Calculated properties

formula, space group, system, experiment, functional, remark, result
tetragonal ordered Cd₀.₂Zn₀.₈O, I-4m2, -, -, r2SCAN, -, "electrons' distance to the next band at their edge 2.39 eV; holes' least distance to the next band, among the states near their edge 0.00 eV; hole mass in the lightest direction 1.91 mₑ; hole mass in the heaviest direction 2.02 mₑ; distance from the holes' edge to the other spin's 0.00 eV; holes' distance to the next band at their edge 0.00 eV"
tetragonal RbIO₄, I4₁/a, -, -, r2SCAN, -, net moment 0.00 μB per atom
rhombohedral NaCrSe₂, R-3m, -, "saturation moment per atom = 0.75 μB (single crystal, in a saturating field, 2 K, SQUID magnetometry)", r²SCAN+rVV10, the magnetic order is undecided, net moment 0.75 μB per atom
HfRh3, Pm-3m, (221) surface, -, r2SCAN, -, work function 4.32 eV